Computed values

* RbAu4In6 (No. 187): r2SCAN lattice constant a 8.229 Å, lattice constant c 4.437 Å, density 9.969 g/cm³, mean distance to the nearest neighbour 2.935 Å [measured: a = 8.079, c = 4.486 Å (293 K, X-ray diffraction)]
* Fe2Co3Pt3 (P-4m2), +1.6% biaxial strain in the (001) plane: PBE lattice constant a 3.802 Å, lattice constant c 7.352 Å, density 13.65 g/cm³, mean distance to the nearest neighbour 2.613 Å, shortest distance from Fe to its first shell of neighbours 2.587 Å, longest distance from Fe to its first shell of neighbours 2.702 Å
* In3AlO6 (R3), -0.8% biaxial strain in the (0001) plane: PBEsol lattice constant a 5.294 Å, lattice constant c 14.17 Å, density 6.768 g/cm³, mean distance to the nearest neighbour 1.989 Å, shortest distance from In to its first shell of neighbours 2.099 Å, longest distance from In to its first shell of neighbours 2.272 Å
* hexagonal molybdenum phosphide, +2% biaxial strain in the (0001) plane: PBE lattice constant a 3.308 Å, lattice constant c 3.158 Å, density 7.043 g/cm³, mean distance to the nearest neighbour 2.478 Å, shortest distance from Mo to its first shell of neighbours 2.478 Å, longest distance from Mo to its first shell of neighbours 2.478 Å [measured: unstrained MoP (P-6m2): density = 7.34 g/cm³; unstrained MoP (WC type, hexagonal, P-6m2): a = 3.23, c = 3.207 Å]
* GeSi3O8 (No. 12), +1.5% biaxial strain in the (010) plane: PBE lattice constant a 8.708 Å, lattice constant b 5.454 Å, lattice constant c 4.365 Å, density 4.564 g/cm³, mean distance to the nearest neighbour 1.784 Å, shortest distance from Ge to its first shell of neighbours 1.869 Å
* Ti4CrAlN2 (No. 187): PBEsol lattice constant a 2.934 Å, lattice constant c 13.42 Å, density 4.954 g/cm³, mean distance to the nearest neighbour 2.234 Å, shortest distance from Cr to its first shell of neighbours 2.711 Å, longest distance from Cr to its first shell of neighbours 2.934 Å
* SiS2-type beryllium chloride: PBE+D3(BJ) (remark: doubtful) lattice constant a 5.202 Å, lattice constant b 9.826 Å [measured: a = 5.285, b = 9.807, c = 5.227 Å (diffraction, on the paper's own axes)]
* Ni5FeSn2 (No. 38), at 15 GPa: PBEsol lattice constant a 4.122 Å, lattice constant b 5.146 Å, lattice constant c 8.868 Å, density 10.36 g/cm³, mean distance to the nearest neighbour 2.461 Å, mean distance from the Ni site to its 12 nearest neighbours 2.547 Å
* V2Se8I (No. 97), +1.5% uniaxial strain along [110]: PBE lattice constant a 9.816 Å, lattice constant c 12.53 Å, density 4.734 g/cm³, mean distance to the nearest neighbour 2.484 Å, shortest distance from Se to its first shell of neighbours 2.360 Å, longest distance from Se to its first shell of neighbours 2.638 Å
* HfMoSe3Te (No. 156), +1% biaxial strain in the (0001) plane: rev-vdW-DF2 lattice constant a 3.515 Å, lattice constant c 13.35 Å, density 7.427 g/cm³, mean distance to the nearest neighbour 2.652 Å, shortest distance from Hf to its first shell of neighbours 2.621 Å, longest distance from Hf to its first shell of neighbours 2.901 Å
* Y2Ni8GaAl (No. 65), +0.5% biaxial strain in the (010) plane: PBEsol lattice constant a 4.956 Å, lattice constant b 8.319 Å, lattice constant c 7.971 Å, density 7.520 g/cm³, mean distance to the nearest neighbour 2.481 Å, shortest distance from Al to its first shell of neighbours 2.421 Å
* TiSi2O6 (No. 5), +1.5% biaxial strain in the (001) plane: PBE lattice constant a 9.615 Å, lattice constant b 5.128 Å, lattice constant c 5.732 Å, density 2.351 g/cm³, mean distance to the nearest neighbour 1.653 Å, shortest distance from Ti to its first shell of neighbours 1.815 Å
* GdCo2Si2 (No. 139), +1.2% uniaxial strain along [001]: PBE lattice constant a 3.882 Å, lattice constant c 9.927 Å, density 7.354 g/cm³, mean distance to the nearest neighbour 2.430 Å, shortest distance from Gd to its first shell of neighbours 3.031 Å, longest distance from Gd to its first shell of neighbours 3.151 Å [measured: unstrained GdCo2Si2 (tetragonal ThCr2Si2 type, I4/mmm): a = 3.911, c = 9.803 Å (powder X-ray diffraction)]
* Nb2CO (No. 166): PBEsol lattice constant a 3.153 Å, lattice constant c 15.63 Å, density 7.916 g/cm³, mean distance to the nearest neighbour 2.189 Å, shortest distance from Nb to its first shell of neighbours 2.134 Å, longest distance from Nb to its first shell of neighbours 2.354 Å
* Sr2PbMoO6 (No. 225), at 4.5 GPa: PBE lattice constant a 8.528 Å, density 6.151 g/cm³, mean distance to the nearest neighbour 2.176 Å, mean distance from the Pb site to its 6 nearest neighbours 2.355 Å
* CdZn2O3 (Imm2), -0.75% biaxial strain in the (001) plane: PBEsol lattice constant a 3.277 Å, lattice constant b 9.939 Å, lattice constant c 4.786 Å, density 6.204 g/cm³, mean distance to the nearest neighbour 1.998 Å, shortest distance from Zn to its first shell of neighbours 1.956 Å
* FeCoAs2 (No. 31), +1.2% biaxial strain in the (001) plane: PBEsol lattice constant a 3.440 Å, lattice constant b 5.259 Å, lattice constant c 5.743 Å, density 8.460 g/cm³, mean distance to the nearest neighbour 2.293 Å, shortest distance from Fe to its first shell of neighbours 2.297 Å
* B5N4P (No. 160): PBE lattice constant a 2.681 Å, lattice constant c 33.62 Å, density 3.357 g/cm³, mean distance to the nearest neighbour 1.595 Å, shortest distance from N to its first shell of neighbours 1.556 Å, longest distance from N to its first shell of neighbours 1.631 Å
* DyMnAl4 (No. 51): PBE lattice constant a 7.741 Å, lattice constant b 4.004 Å, lattice constant c 6.838 Å
* CsP4F13 (I-4), -2.25% uniaxial strain along [001]: PBE lattice constant a 10.02 Å, lattice constant c 6.733 Å, density 2.473 g/cm³, mean distance to the nearest neighbour 1.756 Å, shortest distance from P to its first shell of neighbours 1.610 Å, longest distance from P to its first shell of neighbours 1.647 Å
* HfN (hafnium nitride) (No. 216): PBEsol lattice constant a 4.879 Å, density 11.01 g/cm³, mean distance to the nearest neighbour 2.113 Å, shortest distance from N to its first shell of neighbours 2.113 Å, longest distance from N to its first shell of neighbours 2.113 Å [measured: HfN (cubic, Fm-3m): density = 13.8 g/cm³ (298 K)]
* CoNiIn (No. 156): PBEsol lattice constant a 4.203 Å, lattice constant c 5.204 Å, density 9.696 g/cm³, mean distance to the nearest neighbour 2.532 Å, shortest distance from Co to its first shell of neighbours 2.501 Å, longest distance from Co to its first shell of neighbours 2.988 Å
* Ge8SSe7 (No. 6), +1.5% biaxial strain in the (001) plane: rev-vdW-DF2 lattice constant a 8.875 Å, lattice constant b 3.924 Å, lattice constant c 10.89 Å, density 5.104 g/cm³, mean distance to the nearest neighbour 2.564 Å, shortest distance from Ge to its first shell of neighbours 2.437 Å
* GaAl2AsSb2 (P3m1): PBE lattice constant a 4.288 Å, lattice constant c 10.50 Å, density 4.393 g/cm³, mean distance to the nearest neighbour 2.587 Å, shortest distance from Ga to its first shell of neighbours 2.649 Å, longest distance from Ga to its first shell of neighbours 2.677 Å